DFT results

Calculations on PtCu3Be4 (space group No. 229) with DFT-PBEsol yield a logarithmic mean energy of the phonons that couple of 16.7 meV, a London penetration depth without defects of 33 nm, a coherence length without defects of 276 nm, a spread of the superconducting gap over the Fermi surface of 25 % and a product of λ and the phonons' mean square energy of 478 meV².

With anisotropic Eliashberg theory in PBEsol, we obtain for HgIn3 (space group No. 166) a superconducting temperature by anisotropic Eliashberg theory of 4.4 K.

Calculations on HfTe (space group No. 187) with rev-vdW-DF2 yield a density of 10.94 g/cm³, an energy above competing phases of 10 meV/atom and a states at Fermi level of 0.08 per eV per atom.

With DFT (r2SCAN), we obtain for Cs3GaWO6 (space group No. 5) (no spin) a volume of 24.2 Å³/atom.

Calculations on TlRa2NbO6 (space group Fm-3m) with DFT (r2SCAN) yield an electron effective mass of 0.33 m_e.

Calculations on Ti2CP (space group P63/mmc) with DFT (r2SCAN) yield a density of 4.57 g/cm³, an energy above competing phases of 20 meV/atom, a cohesive energy of 6.22 eV/atom and a states at Fermi level of 0.61 per eV per atom.

Calculations on Cs2BaCl4 (space group I-42d) with r²SCAN+rVV10 yield a volume of 33.5 Å³/atom.

Calculations on Pb4Bi2O7 (space group C2/m) with r²SCAN+rVV10 yield a field gradient Vzz at Bi of -52.05 10²¹ V/m², an asymmetry η of the gradient at Bi of 0.20 and a quadrupole coupling of ²⁰⁹Bi of 531.08 MHz.

With DFT (r2SCAN), we obtain for Cs2CuScBr6 (space group No. 225) a volume of 31.0 Å³/atom.

With the RPA on formation and cohesion (on PBEsol's orbitals), we obtain for MgHgPb (space group No. 99) a formation energy by the RPA of -0.15 eV per atom and a cohesive energy by the RPA of 1.65 eV per atom.

With hybrid DFT (HSE06), we obtain for CuAsTe2 (space group No. 8) a magnetic moment of 0.00 μB/atom.

Experimentally, K2CuF4 (I4/mmm) has a volume of 15.64 Å³/atom (diffraction). Calculations on K2CuF4 (space group No. 139) with DFT (r2SCAN) yield a volume of 15.3 Å³/atom.

Calculations on Zr2ReIn (space group No. 123) with DFT (r2SCAN) yield a magnetic moment of 0.00 μB/atom.

Calculations on LaBr (space group No. 166) with r²SCAN+rVV10 yield a formation energy of -1.56 eV/atom.

Calculations on TaSiAs (space group P4/nmm) with DFT-PBEsol yield a phonon-limited resistivity at 300 K along the best direction of 34.33 μΩ cm, a ratio of the highest to the lowest resistivity by direction of 1.16, a phonon-limited resistivity at 77 K by Ziman's formula of 5.20 μΩ cm, a rise of the phonon-limited resistivity with temperature at 300 K of 0.377 % per K, a Drude lifetime of the electrons at 300 K of 17.7 fs and a plasma energy in PBEsol of 2.71 eV.

With hybrid DFT (HSE06), we obtain for CaDyReH6 (space group No. 216) (remark: 4f levels left out) a calculated least direct gap of 3.09 eV.

With DFT (r2SCAN), we obtain for Y2CF2 (space group No. 164) a formation energy of -2.70 eV/atom.

With r²SCAN with independent particles and r²SCAN's gap, we obtain for KAg2As (space group No. 129) (gap: own, wavelength: 589, thickness: 500) a spread of the onset of absorption between polarisations of 1.08 eV, an absorption coefficient at 589 nm of 18.13 per μm, a limiting solar efficiency of a film 500 nm thick of 30.6 % and an electronic permittivity by independent particles of 9.04.

With r²SCAN+rVV10, we obtain for MgNbC2O5 (space group No. 2) a volume of 13.3 Å³/atom.

Calculations on RbSnBr3 (space group R3c) with r²SCAN+rVV10 yield a hole mass in the heaviest direction of 0.73 mₑ, a holes' distance to the next band at their edge of 1.40 eV, an electrons' least distance to the next band, among the states near their edge of 0.00 eV, a holes' least distance to the next band, among the states near their edge of 1.23 eV and a mean mass of the heavier carrier of 0.89 mₑ.

Calculations on ScNiP (space group No. 62) with DFT (r2SCAN) yield a density of 5.39 g/cm³, a cohesive energy of 5.30 eV/atom and a states at Fermi level of 0.05 per eV per atom.

With DFT (r2SCAN), we obtain for YCdGe (space group No. 139) a formation energy of -0.67 eV/atom.

Calculations on BaGaSi (space group No. 187) with r²SCAN+rVV10 yield a density of 4.93 g/cm³, an energy above competing phases of -11 meV/atom, a cohesive energy of 3.93 eV/atom and a states at Fermi level of 0.40 per eV per atom.

Calculations on BeI2Cl4 (space group No. 81) with hybrid DFT (HSE06) yield a calculated band gap of 3.16 eV.